First-principles data

mBEEF run on Pb2CuAuO4 (P4/mmm, #123) finished: calculated band-gap energy = 0.0 eV
DD-r²SCANH run on zinc-blende ZnSe (F-43m) finished: calculated band-gap energy = 2.8 eV [experimental value: band gap = 2.67 eV (zincblende)]
DD-RSH-CAM run on In2AlP2As (Cm, #8), under 0.5 GPa finished: calculated band-gap energy = 1.7 eV
r²SCAN+rVV10 run on Sr4ZnAu (P4/mmm) finished: calculated band-gap energy = 0.0 eV
WC run on AgNi2Ga (P4/mmm, #123) finished: calculated band-gap energy = 0.0 eV
WC run on alpha-GeTe (R3m, #160), -1% strain applied along the [1-100] axis (remark: doubtful: the k-points may have missed a band edge, or a crossing of bands) finished: calculated band-gap energy = 0.3 eV [experimental value: unstrained GeTe (R3m): optical gap = 0.5 eV]
HSE06 run on Al3BAs4 (R3m, #160) finished: calculated band-gap energy = 1.1 eV
r²SCAN+rVV10 run on CuAgWS4 (I222, #23) finished: calculated band-gap energy = 1.5 eV
HSE06 run on C40 NbSi2 (P6222) finished: calculated band-gap energy = 0.0 eV [experimental value: band gap = 0 eV (a metal, no gap)]
HSE12s+SOC run on CdBe4S2Se3 (Imm2, #44) finished: calculated band-gap energy = 3.1 eV
evGW0@PBEsol run on Ga2S2Te (Cc, #9), +1.5% strain applied along the [100] axis finished: calculated band-gap energy = 3.0 eV
HSE06 run on SiTe2 (I-42d) finished: calculated band-gap energy = 1.8 eV
r²SCAN+rVV10 run on 4H-SnS2, under 1.5 GPa finished: calculated band-gap energy = 1.4 eV [experimental value: SnS2 (4-layer polytype, P63mc) at ambient pressure: band gap = 2.22 eV (optical absorption)]
HSE06 run on Zr2P2O (C2/m, #12) finished: calculated band-gap energy = 0.0 eV
PBEsol+DMFT run on Heusler FeCo2Ge (Fm-3m, #225) finished: calculated band-gap energy = 0.0 eV
HSE06 run on Pb3CdTe4 (P4/mmm, #123) (remark: doubtful: so small a gap may close between the k-points) finished: calculated band-gap energy = 0.1 eV